First-principles data

cubic intermetallic Ta₇Ir [Pm3̄]
functional: DFT (PBEsol)
density of states within about 0.2 eV of the Fermi energy: 0.850 states/eV per atom
GH: 94.23 GPa
Young's modulus E in the Hill approximation: 249.3 GPa
elastic stiffness c11: 397.5 GPa
elastic stiffness c12: 153.2 GPa
elastic stiffness c44: 79.12 GPa

Sn3Ge2 [Imm2], -1% uniaxial strain along [001]
functional: DFT (PBEsol)
calculated VBM–CBM gap: 0.00 eV

monoclinic lithium manganese oxide Li₇Mn₅O₁₂ [P2/m], -3% equibiaxial strain in (100)
functional: DFT (PBEsol)
lattice constant a: 4.911 Å
length of lattice vector b: 8.179 Å
lattice constant c: 4.850 Å
mass density: 4.614 g/cm3
⟨dNN⟩: 1.920 Å
shortest Mn nearest-neighbour distance: 1.869 Å

trigonal Nb₂MoSe₄Te₂ [P3m1]
functional: OFR2
density of states within about 0.2 eV of the Fermi energy: 0.795 states/eV per atom

β-indium monoselenide [P6₃/mmc], at 0.5 gigapascals
functional: HSE06+D3
calculated VBM–CBM gap: 1.25 eV
measured: InSe (P63/mmc): band gap = 1.34 eV (as the energy of the lowest free exciton, at 17 K, by optical absorption, on a single crystal)

rhombohedral iridium trioxide [R3̄c], +2% equibiaxial strain in (112̄0)
functional: r2SCAN meta-GGA
density of states within about 0.2 eV of the Fermi energy: 0.492 states/eV per atom
average in-plane normal stress (+ tensile, − compressive): 5.867 GPa

orthorhombic Ge₂Si₃ [Imma], (010) plane strained biaxially by +2%, remaining dimensions unchanged
functional: GFN1-xTB (tight binding)
remark: doubtful: the gap is so narrow that the bands may be crossed or inverted
calculated VBM–CBM gap: 0.01 eV

GaAl5P6 [P31m], -0.5% uniaxial strain along [11-20]
functional: DFT (PBEsol)
volume: 20.4 Å3/atom

MnRuP [P-62m]
functional: SevenNet-l3i5 (machine-learned potential)
remark: not the ground state
GH: 70.43 GPa
Young's modulus E in the Hill approximation: 186.1 GPa
elastic stiffness c11: 280.1 GPa
elastic stiffness c12: 140.2 GPa
elastic stiffness c13: 126.1 GPa
elastic stiffness c33: 226.6 GPa

tetragonal intermetallic MnRu₄Pb₃ [I4/mmm]
functional: vdW-DF-C09
calculated VBM–CBM gap: 0.00 eV

In4NAs3 [Pmm2], -0.75% biaxial strain in the (001) plane
functional: r2SCAN meta-GGA
longest In bond length in the first coordination shell: 2.605 Å
out-of-plane strain normal to (001): 0.900 %

rhombohedral intermetallic Co₄Ga₃Al [R3̄m]
functional: optB86b-vdW
density of states within about 0.2 eV of the Fermi energy: 0.651 states/eV per atom

orthorhombic intermetallic Nb₁₂InAl₃ [Pmmm], uniaxial strain ∥ [010]: +1.5%
functional: SevenNet-l3i5 (machine-learned potential)
strain energy: 1.923 meV per atom
tension-positive uniaxial stress: 2.251 GPa

BaLaPSe [R3m], on the lattice of SrLaPSe
functional: DD-RSH-CAM
calculated VBM–CBM gap: 1.39 eV

Tl2NbSCl5 [I4mm]
functional: HSE06 hybrid DFT
calculated VBM–CBM gap: 2.87 eV

monoclinic titanium cobalt oxide Ti₄CoO₈ [C2/m]
functional: HSE06 hybrid DFT
density of states within about 0.4 eV of the Fermi energy: 0.097 states/eV per atom
spin polarization P close to the Fermi level: -97.82 %
maximum site-projected spin moment: 2.510 Bohr magnetons

cubic lead phosphide Pb₃P₄ [P4̄3m]
functional: HSE06 hybrid DFT
calculated VBM–CBM gap: 0.57 eV

tetragonal copper cadmium aluminum telluride CuCd₂AlTe₄ [I4̄2m]
functional: PET-MAD-S 1.6 (machine-learned potential)
remark: without LO-TO splitting
ω_max(Γ): 293 cm-1

monoclinic tantalum tin sulfide Ta₂SnS₆ [C2/m]
functional: rVV10
lattice constant a: 16.00 Å
length of lattice vector b: 3.549 Å
lattice constant c: 7.600 Å
mass density: 5.257 g/cm3
⟨dNN⟩: 2.449 Å

Ir7Ni2 [P-31m]
functional: r2SCAN meta-GGA
density of states within about 0.2 eV of the Fermi energy: 1.177 states/eV per atom
GH: 185.0 GPa
Young's modulus E in the Hill approximation: 470.0 GPa
elastic stiffness c11: 621.4 GPa
elastic stiffness c12: 228.4 GPa
elastic stiffness c13: 182.3 GPa

tetragonal intermetallic UNiSn₅ [P4/mmm]
functional: PBEsol+SOC
density of states within about 0.2 eV of the Fermi energy: 1.068 states/eV per atom
maximum site-projected spin moment: 1.623 Bohr magnetons
maximum magnitude of the site-projected orbital moment: 2.237 Bohr magnetons

Ti4N3 [I4/mmm], at 10 GPa
functional: DFT-LDA
density of states within about 0.2 eV of the Fermi energy: 0.506 states/eV per atom

tetragonal neodymium cuprate [I4/mmm]
functional: SevenNet-l3i5 (machine-learned potential)
ΔEf: -2.58 eV/atom

Pb2ZnO2Cl2 [C2/m], +3% biaxial strain in the (001) plane, other dimensions held
functional: HSE06 hybrid DFT
calculated minimum direct band gap: 3.589 eV